DFT results

According to GGA-PBEsol, ordered Sn₁.₅Ge₀.₅SiN₄ (Imm2) has an a-axis lattice constant of 5.977 Å, a lattice parameter b of 6.068 Å, a cell parameter along the c axis of 8.493 Å, a crystal density of 6.436 g/cm^3, an average nearest-neighbor distance of 1.948 Å and a smallest first-neighbour distance of tin of 2.015 Å. According to r²SCAN, ordered Sn₀.₂₅Ge₀.₂₅Si₀.₅O₂ (C2) has an a-axis lattice constant of 7.114 Å, a lattice parameter b of 7.089 Å, a cell parameter along the c axis of 7.184 Å, a crystal density of 3.442 g/cm^3, an average nearest-neighbor distance of 1.660 Å and a conventional unit-cell parameter β of 90.11 degrees. At the GGA-PBEsol level, AlB2-type YB₂ (P6/mmm) shows an a-axis lattice constant of 3.274 Å, a cell parameter along the c axis of 3.821 Å, a crystal density of 5.174 g/cm^3, an average nearest-neighbor distance of 2.156 Å, a smallest first-neighbour distance of yttrium of 2.688 Å and a longest Y bond length in the first coordination shell of 2.688 Å. As measured, it has a = 3.298, c = 3.843 Å (hexagonal) and a density of 5.07 g/cm³ (AlB2 type, calculated from lattice constants, X-ray density). At the GGA-PBEsol level, Ti₄CN₃ (Cmmm) shows an a-axis lattice constant of 5.982 Å, a lattice parameter b of 8.455 Å, a cell parameter along the c axis of 2.985 Å, a crystal density of 5.400 g/cm^3 and an average nearest-neighbor distance of 2.106 Å. According to GGA-PBEsol, La₂GaAl₂As (Imm2) (+0.8% biaxial strain in the (001) plane) has an a-axis lattice constant of 4.363 Å, a lattice parameter b of 4.376 Å, a cell parameter along the c axis of 14.63 Å, a crystal density of 5.666 g/cm^3, an average nearest-neighbor distance of 2.721 Å and a smallest first-neighbour distance of arsenic of 2.474 Å. At the GGA-PBEsol level, Hf₂TiNiSi₈ (Pm) shows an a-axis lattice constant of 6.959 Å, a lattice parameter b of 3.565 Å, a cell parameter along the c axis of 7.534 Å, a crystal density of 6.400 g/cm^3, an average nearest-neighbor distance of 2.439 Å and a conventional unit-cell parameter β of 107.2 degrees. According to GGA-PBE, BaPbSn2O6 (Pmm2) (+1% biaxial strain in the (100) plane) has an a-axis lattice constant of 4.150 Å, a lattice parameter b of 8.412 Å, a cell parameter along the c axis of 4.217 Å, a crystal density of 7.647 g/cm^3, an average nearest-neighbor distance of 2.214 Å and a smallest first-neighbour distance of barium of 2.918 Å. According to PBE+U, NaCoAsO₄ (R3̄) has an a-axis lattice constant of 5.075 Å and a cell parameter along the c axis of 26.75 Å. At the GGA-PBEsol level, InGaAlN3 (P3m1) shows an a-axis lattice constant of 3.268 Å, a cell parameter along the c axis of 16.07 Å, a crystal density of 5.668 g/cm^3, an average nearest-neighbor distance of 1.960 Å, a smallest first-neighbour distance of nitrogen of 1.887 Å and a longest N bond length in the first coordination shell of 2.188 Å. According to GGA-PBEsol, K2HF (P4/mmm) (+2% biaxial strain in the (110) plane) has an a-axis lattice constant of 3.857 Å, a cell parameter along the c axis of 5.516 Å, a crystal density of 1.988 g/cm^3, an average nearest-neighbor distance of 2.689 Å, a smallest first-neighbour distance of hydrogen of 2.689 Å and a longest H bond length in the first coordination shell of 2.765 Å. At the r²SCAN level, ordered Sn₀.₅Ge₀.₅Se₀.₇₅Te₀.₂₅ (P4/mmm) (at 2 GPa) shows an a-axis lattice constant of 5.845 Å, a cell parameter along the c axis of 5.902 Å, a crystal density of 6.154 g/cm^3, an average nearest-neighbor distance of 2.923 Å, a smallest first-neighbour distance of selenium of 2.923 Å and a longest Se bond length in the first coordination shell of 2.951 Å. According to GGA-PBEsol, cubic perovskite YAlO₃ has an a-axis lattice constant of 3.677 Å, a crystal density of 5.476 g/cm^3 and an average nearest-neighbor distance of 1.991 Å. In experiments on YAlO3 (orthorhombic perovskite, Pnma), the density is 5.35 g/cm³. At the GGA-PBE level, In3AlSb3As (Pmmm) (-0.8% uniaxial strain along [100]) shows an a-axis lattice constant of 4.017 Å, a lattice parameter b of 5.878 Å, a cell parameter along the c axis of 8.932 Å, a crystal density of 6.392 g/cm^3, an average nearest-neighbor distance of 2.866 Å and a smallest first-neighbour distance of aluminum of 2.840 Å. At the GGA-PBEsol level, YbH₂ (Pnma) (-2% uniaxial strain along [100]) (remark: doubtful) shows an a-axis lattice constant of 5.514 Å and a lattice parameter b of 3.501 Å. Measurements on YbH2 (Pnma) find a = 5.875, b = 3.565, c = 6.781 Å (diffraction, on the paper's own axes). At the GGA-PBEsol level, YF3 (P-3m1) (at 12 GPa) shows an a-axis lattice constant of 3.749 Å, a cell parameter along the c axis of 4.211 Å, a crystal density of 4.726 g/cm^3 and an average nearest-neighbor distance of 2.174 Å. Measurements on YF3 (Pnma) at ambient pressure find a density of 5.069 g/cm³. According to GGA-PBEsol, PbBi₂TiO₆ (R3) has an a-axis lattice constant of 5.876 Å, a cell parameter along the c axis of 14.94 Å, a crystal density of 8.575 g/cm^3, an average nearest-neighbor distance of 2.093 Å, a smallest first-neighbour distance of oxygen of 1.890 Å and a longest O bond length in the first coordination shell of 2.690 Å. At the GGA-PBEsol level, ordered Sn₀.₅Si₀.₅Ge₄C (Cm) (-0.8% biaxial strain in the (010) plane) shows an a-axis lattice constant of 19.73 Å, a lattice parameter b of 3.814 Å, a cell parameter along the c axis of 6.527 Å, a crystal density of 5.386 g/cm^3, an average nearest-neighbor distance of 2.200 Å and a smallest first-neighbour distance of silicon of 1.883 Å. According to GGA-PBE, ordered ZnGa₀.₅Al₁.₅O₄ (Cm) (+0.75% biaxial strain in the (001) plane) has an a-axis lattice constant of 17.48 Å, a lattice parameter b of 3.141 Å, a cell parameter along the c axis of 5.361 Å, a crystal density of 4.647 g/cm^3, an average nearest-neighbor distance of 1.925 Å and a smallest first-neighbour distance of aluminum of 1.757 Å. According to r²SCAN, Au₂ZnSnS₄ (I4̄2m) has an a-axis lattice constant of 5.535 Å, a cell parameter along the c axis of 11.80 Å, a crystal density of 6.489 g/cm^3 and an average nearest-neighbor distance of 2.405 Å. At the GGA-PBEsol level, layered perovskite Sr₂RuO₄ (I4/mmm) (-4.5% biaxial strain in the (001) plane) shows an a-axis lattice constant of 3.658 Å, a cell parameter along the c axis of 13.01 Å, a crystal density of 6.489 g/cm^3, an average nearest-neighbor distance of 2.089 Å, a smallest first-neighbour distance of strontium of 2.463 Å and a longest Sr bond length in the first coordination shell of 2.665 Å. Measurements on unstrained Sr2RuO4 (K2NiF4 type, I4/mmm) find a = 3.87, c = 12.74 Å and a density of 5.911 g/cm³. According to r²SCAN, ThTi2O6 (C2/c) (+1% uniaxial strain along [010]) has an a-axis lattice constant of 10.80 Å, a lattice parameter b of 8.680 Å, a cell parameter along the c axis of 5.180 Å, a crystal density of 6.406 g/cm^3, an average nearest-neighbor distance of 1.960 Å and a smallest first-neighbour distance of titanium of 1.865 Å. In the lab, ThTi2O6 (C2/c) shows a = 10.799, b = 8.57, c = 5.192 Å (single crystal, single-crystal XRD, on the paper's own axes). In the lab, unstrained ThTi2O6 (α, C2/c) shows a density of 6.462 g/cm³ (single crystal, from lattice constants, X-ray). At the GGA-PBE level, SrMgO₂ (R3̄m) (at 4 GPa) shows an a-axis lattice constant of 3.308 Å, a cell parameter along the c axis of 16.38 Å, a crystal density of 4.620 g/cm^3, an average nearest-neighbor distance of 2.294 Å and an average nearest-neighbor distance at the 6-coordinate Mg site of 2.234 Å. According to r²SCAN, MgScGaO₄ (R3m) (+1.5% biaxial strain in the (0001) plane) has an a-axis lattice constant of 3.353 Å, a cell parameter along the c axis of 24.70 Å, a crystal density of 4.205 g/cm^3, an average nearest-neighbor distance of 1.977 Å, a smallest first-neighbour distance of gallium of 1.911 Å and a longest Ga bond length in the first coordination shell of 1.955 Å. According to GGA-PBEsol, β-PdZn (P4/mmm) (+0.8% uniaxial strain along [001]) has an a-axis lattice constant of 2.842 Å, a cell parameter along the c axis of 3.399 Å, a crystal density of 10.39 g/cm^3, an average nearest-neighbor distance of 2.632 Å, a smallest first-neighbour distance of palladium of 2.632 Å and a longest Pd bond length in the first coordination shell of 2.842 Å. Measurements on unstrained PdZn (P4/mmm) find a = 2.899, c = 3.346 Å (diffraction). At the GGA-PBE level, Li₂ZnOSe (P4/mmm) shows an a-axis lattice constant of 3.975 Å, a cell parameter along the c axis of 4.081 Å, a crystal density of 4.486 g/cm^3, an average nearest-neighbor distance of 2.163 Å, a smallest first-neighbour distance of lithium of 1.988 Å and a longest Li bond length in the first coordination shell of 1.988 Å. At the GGA-PBE level, ScNbH₂ (Pmmm) (+2.4% biaxial strain in the (100) plane) shows an a-axis lattice constant of 3.031 Å, a lattice parameter b of 3.163 Å, a cell parameter along the c axis of 5.034 Å, a crystal density of 4.812 g/cm^3, an average nearest-neighbor distance of 1.970 Å and a smallest first-neighbour distance of scandium of 2.047 Å. At the GGA-PBEsol level, cristobalite-type BPO₄ (I4̄) (+0.8% biaxial strain in the (001) plane) shows an a-axis lattice constant of 4.420 Å, a cell parameter along the c axis of 6.645 Å, a crystal density of 2.706 g/cm^3, an average nearest-neighbor distance of 1.478 Å, a smallest first-neighbour distance of boron of 1.466 Å and a longest B bond length in the first coordination shell of 1.466 Å. In experiments on unstrained BPO4 (high-cristobalite type, I-4), the density is 2.76 g/cm³ (flotation). In experiments on unstrained BPO4 (low-cristobalite type, I-4), a = 4.345, c = 6.641 Å (298 K, powder XRD). At the PBE+D3(BJ) level, Ga2TeSe (R3m) (+1% biaxial strain in the (0001) plane) shows an a-axis lattice constant of 3.977 Å, a cell parameter along the c axis of 24.10 Å, a crystal density of 5.221 g/cm^3, an average nearest-neighbor distance of 2.519 Å, a smallest first-neighbour distance of tellurium of 2.647 Å and a longest Te bond length in the first coordination shell of 2.647 Å. According to GGA-PBEsol, HfSi₅N₈ (I4̄) (+1.6% uniaxial strain along [001]) has an a-axis lattice constant of 6.636 Å, a cell parameter along the c axis of 6.690 Å, a crystal density of 4.859 g/cm^3, an average nearest-neighbor distance of 1.761 Å, a smallest first-neighbour distance of nitrogen of 1.712 Å and a longest N bond length in the first coordination shell of 1.810 Å. According to GGA-PBE, ordered Ge₀.₇₅Si₀.₂₅ (R3m) has an a-axis lattice constant of 4.015 Å, a cell parameter along the c axis of 19.67 Å, a crystal density of 4.461 g/cm^3 and an average nearest-neighbor distance of 2.442 Å. At the r2SCAN+D3(BJ) level, TaMoSn2S8 (Pmm2) shows an a-axis lattice constant of 3.422 Å, a lattice parameter b of 12.04 Å, a cell parameter along the c axis of 6.160 Å, a crystal density of 5.045 g/cm^3 and an average nearest-neighbor distance of 2.472 Å. At the PBE+D3(BJ) level, NbPBr (P-6m2) (+1.5% biaxial strain in the (0001) plane) shows an a-axis lattice constant of 3.311 Å, a cell parameter along the c axis of 12.45 Å, a crystal density of 5.726 g/cm^3, an average nearest-neighbor distance of 2.583 Å, a smallest first-neighbour distance of phosphorus of 2.506 Å and a longest P bond length in the first coordination shell of 2.506 Å.